Ga5PAsSb3 (R3m), lattice parameters set to In5PAsSb3 values / r²SCAN (remark: without LO-TO splitting) / highest zone-center phonon frequency 272 cm-1
naquite (iron monosilicide), (001) in-plane biaxial strain of +3%, no out-of-plane cell relaxation / PET-MAD-S 1.6 (machine-learned potential) (remark: without LO-TO splitting) / highest zone-center phonon frequency 431 cm-1; vs measured: unstrained FeSi (cubic, P213): highest zone-centre phonon = 466 cm⁻¹ (single crystal, 20 K, infrared reflectivity with Kramers-Kronig analysis)
CrMo2VO6 (R3), P = 2 GPa / r²SCAN (remark: without LO-TO splitting) / highest zone-center phonon frequency 685 cm-1
Al2Au2S3Se (C2), lattice parameters set to Ag2Al2S3Se values / GGA-PBEsol (remark: without LO-TO splitting) / highest zone-center phonon frequency 410 cm-1
anti-CdI2-type ditantalum carbide, -0.8% biaxial strain parallel to (11-20) / r²SCAN (remark: without LO-TO splitting) / highest zone-center phonon frequency 673 cm-1
chalcopyrite silver aluminum ditelluride, +0.8% uniaxial deformation along [110] / r²SCAN (remark: without LO-TO splitting) / highest zone-center phonon frequency 312 cm-1
M-YTaO4 (C2/c), +1% uniaxial strain along [100] / PET-OMAD-S (machine-learned potential) (remark: without LO-TO splitting) / highest zone-center phonon frequency 798 cm-1; vs measured: unstrained YTaO4 (C2/c): highest zone-centre phonon = 825 cm⁻¹ (powder, Raman at room temperature)
Al3GaP3Sb (Cm), P = 4 GPa / PET-OMat-S (machine-learned potential) (remark: without LO-TO splitting) / highest zone-center phonon frequency 439 cm-1
Pt2S2SeTe (P3m1) / rev-vdW-DF2 (remark: without LO-TO splitting) / highest zone-center phonon frequency 311 cm-1
trititanium tetranitride (Ti3N4) (R-3m) / GGA-PBEsol (remark: without LO-TO splitting) / highest zone-center phonon frequency 709 cm-1
SnBr2I2 (C2/c), P = 4.5 GPa / r²SCAN+D3(BJ) (remark: without LO-TO splitting) / highest zone-center phonon frequency 272 cm-1
ordered Hg0.25Mg0.75O (P-4m2) / GGA-PBEsol (remark: without LO-TO splitting) / highest zone-center phonon frequency 599 cm-1
CuAu I, -2.4% uniaxial deformation along [001] / GGA-PBEsol (remark: without LO-TO splitting) / highest zone-center phonon frequency 205 cm-1
NaGaH (R-3m) / MACE-MPA-0 (machine-learned potential) (remark: without LO-TO splitting) / highest zone-center phonon frequency 1399 cm-1
Zn2PdMg (I4/mmm) / PET-MAD-S 1.6 (machine-learned potential) (remark: without LO-TO splitting) / highest zone-center phonon frequency 278 cm-1
CdLiCsS2 (P3m1) / PET-MAD-S 1.6 (machine-learned potential) (remark: without LO-TO splitting) / highest zone-center phonon frequency 320 cm-1
PdCo5 (P-3m1), P = 15 GPa / MEAM (force field) (remark: without LO-TO splitting) / highest zone-center phonon frequency 351 cm-1
Hg2Cs (Imma) / r²SCAN (remark: without LO-TO splitting) / highest zone-center phonon frequency 66 cm-1
InGa5P5Sb (P3m1), -1.2% biaxial strain in the (0001) plane / r²SCAN (remark: without LO-TO splitting) / highest zone-center phonon frequency 384 cm-1
GaInPSb (P3m1), -1% biaxial strain parallel to (0001) / GGA-PBEsol (remark: without LO-TO splitting) / highest zone-center phonon frequency 308 cm-1
Bi2MgO4 (C2/m) / GGA-PBEsol (remark: without LO-TO splitting) / highest zone-center phonon frequency 510 cm-1
AuFe (P4/nmm) / PET-OMat-S (machine-learned potential) (remark: without LO-TO splitting) / highest zone-center phonon frequency 218 cm-1
Ag2SnSeTe2 (Cmc21) / GGA-PBEsol (remark: without LO-TO splitting) / highest zone-center phonon frequency 193 cm-1
Ga2Al3As5 (Cm), -0.8% uniaxial strain along [100] / GGA-PBEsol (remark: without LO-TO splitting) / highest zone-center phonon frequency 366 cm-1